DFT results

Crystal & Symmetry & Case & lab value & Functional & Remark & Theoretical smallest direct gap [eV] \\
\hline
CsPbAs & R3m & (010)-oriented surface, film thickness 6.5 Å & - & GGA-PBEsol & - & 0.598 \\
Ag2TlAsS4 & I222 & (010)-oriented surface, film thickness 13.6 Å & - & GGA-PBEsol & doubtful: the cells may differ in a second way, such as a distortion that only some of them made, so their differences needn't come from the stated change & 1.023 \\
FrNaH2 & P4/nmm & (100) surface, 13.5 Å film & - & HSE & - & 3.344 \\
Pb5SSe2Te2 & Immm & (100)-oriented surface, film thickness 8.8 Å & - & GGA-PBEsol & - & 0.539 \\
FrTlCl3 & Fm-3m & (110)-oriented surface, film thickness 11.7 Å & - & HISS & - & 2.261 \\
NaLi2AgI4 & I-42m & (100)-oriented surface, film thickness 9.9 Å & - & HSE & - & 3.498 \\
Fr2SnI4 & I4/mmm & (100)-oriented surface, film thickness 9.2 Å & - & HISS+SOC & - & 1.706 \\
stishovite (SiO2) & - & (100)-oriented surface, film thickness 6.3 Å & bulk SiO2 (P42/mnm): optical gap 8.75 eV (single crystal, 290 K, optical absorption threshold) & GGA-PBEsol & - & 4.708 \\